Simulation summary

When ZrCuCaO₄ [I4mm, tetragonal] is calculated with SevenNet-l3i5 (machine-learned potential), the lowest q = 0 optical phonon frequency ν_opt (minus sign if imaginary) is -53.78 1/cm.

We ran MACE-MPA-0 (machine-learned potential) on CsBaBr3 [Pnma] and found that its lowest q = 0 optical phonon frequency ν_opt (minus sign if imaginary) is 15.82 1/cm.

We ran SevenNet-0+D3(BJ) (machine-learned potential) on Al₂CO [P6̄m2, hexagonal] (at 9 GPa) and found that its lowest q = 0 optical phonon frequency ν_opt (minus sign if imaginary) is 273.4 1/cm.

We ran PBE+D3(BJ) on MoSTe [R3m, rhombohedral] ((0001) in-plane biaxial strain of -3%) and found that its lowest q = 0 optical phonon frequency ν_opt (minus sign if imaginary) is 161.7 1/cm.

We ran DFT-LDA on anatase TiO₂ [I4₁/amd, tetragonal] (uniaxial strain ε = -2% along [001]) and found that its lowest q = 0 optical phonon frequency ν_opt (minus sign if imaginary) is 154.6 1/cm.

When GaN [P6̄m2, hexagonal] is calculated with rev-vdW-DF2, the lowest q = 0 optical phonon frequency ν_opt (minus sign if imaginary) is -83.54 1/cm.

We ran SevenNet-0 (machine-learned potential) on Bi₂SrBa₃O₉ [P3̄m1, trigonal] and found that its lowest q = 0 optical phonon frequency ν_opt (minus sign if imaginary) is -113.7 1/cm.

We ran MACE-MPA-0+D3(BJ) (machine-learned potential) on wurtzite MgTe [P6₃mc, hexagonal] ((0001) in-plane biaxial strain of -1.5%) and found that its lowest q = 0 optical phonon frequency ν_opt (minus sign if imaginary) is 31.25 1/cm.

We ran PET-OMAD-S (machine-learned potential) on Ni₃Sb [P6₃/mmc, hexagonal] ((0001) in-plane biaxial strain of +1%) and found that its lowest q = 0 optical phonon frequency ν_opt (minus sign if imaginary) is 100.1 1/cm.

We ran PET-OMat-S (machine-learned potential) on theta-TaN and found that its lowest q = 0 optical phonon frequency ν_opt (minus sign if imaginary) is 501.4 1/cm.

We ran DFT (PBEsol) on TlAgSe₂ [I4̄m2, tetragonal] and found that its lowest q = 0 optical phonon frequency ν_opt (minus sign if imaginary) is 46.82 1/cm.

We ran MEAM (force field) on Ni₃Co₃FeMn [P4̄m2, tetragonal] and found that its lowest q = 0 optical phonon frequency ν_opt (minus sign if imaginary) is 139.1 1/cm.

When Al₃PAs₂ [P6₃mc, hexagonal] is calculated with GFN1-xTB (tight binding), the lowest q = 0 optical phonon frequency ν_opt (minus sign if imaginary) is 37.21 1/cm.

We ran MACE-MPA-0 (machine-learned potential) on GaTiLa₂O₆ [P4/mmm, tetragonal] and found that its lowest q = 0 optical phonon frequency ν_opt (minus sign if imaginary) is 38.56 1/cm.

We ran PET-OMat-S (machine-learned potential) on NaAlSi [P4/nmm] and found that its lowest q = 0 optical phonon frequency ν_opt (minus sign if imaginary) is 116.2 1/cm.

We ran MACE-MPA-0+D3(BJ) (machine-learned potential) on a sheet of PtO2 (-1.6% biaxial strain in its plane) and found that its lowest q = 0 optical phonon frequency ν_opt (minus sign if imaginary) is 497.3 1/cm.

When Ag₃Pt [Pm3̄m, cubic] is calculated with DFT (PBEsol), the lowest q = 0 optical phonon frequency ν_opt (minus sign if imaginary) is 117.7 1/cm.

We ran PET-MAD-S 1.6 (machine-learned potential) on alpha-GeTe ((0001) in-plane biaxial strain of -0.8%) and found that its lowest q = 0 optical phonon frequency ν_opt (minus sign if imaginary) is 116.9 1/cm.

When an ultrathin sheet of SnO (ε_biax = +1% in plane) is calculated with DFT (PBE), the lowest q = 0 optical phonon frequency ν_opt (minus sign if imaginary) is 101.6 1/cm.

We ran DFT (PBEsol) on AgAu [P4/mmm, tetragonal] and found that its lowest q = 0 optical phonon frequency ν_opt (minus sign if imaginary) is 102.2 1/cm.

We ran PBE+D3(BJ) on gamma-HAlO₂ [Cmc2₁, orthorhombic] ((010) in-plane biaxial strain of +0.8%) and found that its lowest q = 0 optical phonon frequency ν_opt (minus sign if imaginary) is 228.2 1/cm, its orientationally averaged electronic relative permittivity εr,∞ is 2.912 and its orientationally averaged refractive index in the long-wavelength limit is 1.706. As measured, unstrained HAlO2 (Cmc21) has a refractive index of 1.646 (at 589 nm, least principal value, optical mineralogy).

We ran DFT (PBEsol) on B1 NbC ((001) in-plane biaxial strain of +0.8%) and found that its lowest q = 0 optical phonon frequency ν_opt (minus sign if imaginary) is 516.2 1/cm.

When an ultrathin sheet of ZrSe₂ (+2.4% uniaxial strain along the shortest lattice vector, other dimensions fixed) is calculated with GFN1-xTB (tight binding), the lowest q = 0 optical phonon frequency ν_opt (minus sign if imaginary) is 101.4 1/cm.

We ran DFT (PBEsol) on Be₂KBO₃F₂ [R32, rhombohedral] and found that its lowest q = 0 optical phonon frequency ν_opt (minus sign if imaginary) is 78.00 1/cm, its orientationally averaged electronic relative permittivity εr,∞ is 2.221, its orientationally averaged refractive index in the long-wavelength limit is 1.490 and its Δn (ne − no) is -0.092. When it is measured, the refractive index is 1.479 (single crystal, at 589.3 nm, in the basal plane) and the size of the birefringence is 0.088 (at 400 nm, optically negative).